compound & symmetry & theory & result & experiment \\
\hline
delafossite AuAlO2 & No. 166 & r2SCAN & computed least direct gap 2.20 eV & - \\
huntite-type YGa3(BO3)4 & - & r2SCANh & computed least direct gap 6.85 eV; computed band gap with spin-orbit coupling 6.61 eV; density 4.66 g/cm³; energy above competing phases 5 meV/atom & - \\
B-Ta2O5 & - & HSE06 & computed least direct gap 4.94 eV; computed band gap with spin-orbit coupling 4.70 eV & Ta2O5 (Amm2): band gap 4.0 eV (powder, diffuse reflectance); Ta2O5 (phase not stated): band gap 3.9 eV \\
chalcopyrite ZnGeSb2 & No. 122 & HSEsol & computed least direct gap 0.61 eV; density 5.71 g/cm³; energy above competing phases 18 meV/atom & - \\
In2Ga4O9 & C2/m & HSE06 & computed least direct gap 3.62 eV; computed band gap with spin-orbit coupling 3.62 eV & - \\
beta-Y2Si2O7 & C2/m & HSE06 & computed least direct gap 6.60 eV; computed band gap with spin-orbit coupling 6.60 eV & - \\
In3GaSb4 & P-43m & r2SCAN+rVV10 & computed least direct gap 0.11 eV & - \\
Mg3MoN4 & Pmn21 & HSE06 & computed least direct gap 4.41 eV; computed band gap with spin-orbit coupling 4.32 eV; density 3.67 g/cm³; energy above competing phases -42 meV/atom & - \\